{"formula": "Bi2(AsO5)(OH)", "sg": "Cm", "xc": "r2SCAN shifted to the HSE06 gap", "static index of refraction (electronic only)": 2.13, "high-frequency dielectric constant": 4.55, "refractive index at 589 nm": 2.19, "long-wavelength birefringence": 0.147, "birefringence at 589 nm": 0.163, "Abbe number (ν_d)": 28}
{"formula": "calcite CaCO₃", "sg": "No. 167", "xc": "r2SCAN shifted to the HSE06 gap", "static index of refraction (electronic only)": 1.61, "high-frequency dielectric constant": 2.60, "refractive index at 589 nm": 1.63, "long-wavelength birefringence": 0.158, "birefringence at 589 nm": 0.165, "Abbe number (ν_d)": 67, "experiment": "refractive index 1.601 (calcite, single crystal, at 589 nm, mean of principal indices), electronic permittivity 2.17 (along c, infrared reflectance), size of the birefringence 0.172 (calcite, at 589 nm)"}
{"formula": "Zn₂P₂S₇", "sg": "No. 5", "xc": "r2SCAN shifted to the HSE06 gap", "static index of refraction (electronic only)": 2.34, "high-frequency dielectric constant": 5.47, "refractive index at 589 nm": 2.44, "long-wavelength birefringence": 0.060, "birefringence at 589 nm": 0.062, "Abbe number (ν_d)": 17}
{"formula": "HfLiON", "sg": "No. 123", "xc": "r2SCAN shifted to the HSE06 gap", "static index of refraction (electronic only)": 3.14, "high-frequency dielectric constant": 9.84, "refractive index at 589 nm": 2.18, "long-wavelength birefringence": 1.247, "birefringence at 589 nm": 0.155, "optical absorption edge at 1 μm⁻¹ (direct transitions only) [eV]": 0.75}
{"formula": "HgRa₃Ge₂O₈", "sg": "No. 164", "xc": "r2SCAN shifted to the HSE06 gap", "static index of refraction (electronic only)": 1.94, "high-frequency dielectric constant": 3.76, "refractive index at 589 nm": 1.99, "long-wavelength birefringence": 0.071, "birefringence at 589 nm": 0.078, "Abbe number (ν_d)": 25}
{"formula": "sodium calcium gallium fluoride NaCa₂GaF₈", "sg": "No. 65", "xc": "r2SCAN shifted to the HSE06 gap", "static index of refraction (electronic only)": 1.40, "high-frequency dielectric constant": 1.96, "refractive index at 589 nm": 1.41, "long-wavelength birefringence": 0.023, "birefringence at 589 nm": 0.024, "Abbe number (ν_d)": 100}
{"formula": "MoP₂O₇", "sg": "No. 14", "xc": "r2SCAN+U shifted to the HSE06 gap", "static index of refraction (electronic only)": 1.78, "high-frequency dielectric constant": 3.17, "refractive index at 589 nm": 1.87, "long-wavelength birefringence": 0.131, "birefringence at 589 nm": 0.183, "optical absorption edge at 1 μm⁻¹ (direct transitions only) [eV]": 1.93}
{"formula": "TlCuZrSe3", "sg": "Cmcm", "xc": "r2SCAN shifted to the HSE06 gap", "static index of refraction (electronic only)": 3.23, "high-frequency dielectric constant": 10.5, "refractive index at 589 nm": 3.75, "long-wavelength birefringence": 0.341, "birefringence at 589 nm": 0.840, "optical absorption edge at 1 μm⁻¹ (direct transitions only) [eV]": 1.21}
{"formula": "yttrium actinium iron oxide YAcFe₂O₆", "sg": "No. 8", "xc": "r2SCAN+U shifted to the HSE06 gap", "static index of refraction (electronic only)": 2.20, "high-frequency dielectric constant": 4.85, "refractive index at 589 nm": 2.28, "long-wavelength birefringence": 0.030, "birefringence at 589 nm": 0.029, "Abbe number (ν_d)": 20}
{"formula": "KAuBr2Cl2", "sg": "C2/c", "xc": "r2SCAN+rVV10 shifted to the HSE06 gap", "static index of refraction (electronic only)": 2.20, "high-frequency dielectric constant": 4.84, "refractive index at 589 nm": 2.59, "long-wavelength birefringence": 0.211, "birefringence at 589 nm": 0.601, "optical absorption edge at 1 μm⁻¹ (direct transitions only) [eV]": 2.44}
{"formula": "barium strontium fluoride Ba₂SrF₈", "sg": "No. 12", "xc": "r2SCAN shifted to the HSE06 gap", "static index of refraction (electronic only)": 1.66, "high-frequency dielectric constant": 2.76, "refractive index at 589 nm": 1.73, "long-wavelength birefringence": 0.411, "birefringence at 589 nm": 0.547, "optical absorption edge at 1 μm⁻¹ (direct transitions only) [eV]": 3.05}
{"formula": "Mg2Ge2As3P", "sg": "C2", "xc": "r2SCAN shifted to the HSE06 gap", "static index of refraction (electronic only)": 3.06, "high-frequency dielectric constant": 9.37, "refractive index at 589 nm": 3.73, "long-wavelength birefringence": 0.070, "birefringence at 589 nm": 0.150, "optical absorption edge at 1 μm⁻¹ (direct transitions only) [eV]": 1.97}